Computed values

- hexagonal Na₃P (No. 194): RPBE volume 25 Å³/atom; vs measured: volume = 23.32 Å³/atom (165 K, diffraction)
- SrCaTi2O6 (P4/mmm): PBEsol volume 12 Å³/atom
- TaPb₂FeSe₆ (No. 225): PBE volume 25 Å³/atom
- CuAgCl₂ (No. 166), at a pressure of 12 GPa: GFN1-xTB (tight binding) volume 17 Å³/atom
- MgGaInO₄ (No. 160): PBE volume 12 Å³/atom
- Co3IrSi8 (C2/m): GFN1-xTB (tight binding) volume 14 Å³/atom
- Zr₂LaKO₆ (No. 121): SevenNet-l3i5 (machine-learned potential) volume 14 Å³/atom
- HgNi₂Se₃ (No. 164): PBE volume 20 Å³/atom
- HfSnS2Se2 (P3m1), -0.75% uniaxial strain along [11-20]: r²SCAN+D3(BJ) volume 24 Å³/atom
- WSiC2 (P-4m2): PBE volume 12 Å³/atom
- Mg3Zn2O5 (R-3m): LDA volume 9 Å³/atom
- rock-salt ScN (Fm-3m): PBEsol volume 11 Å³/atom; vs measured: volume = 11.39 Å³/atom (diffraction)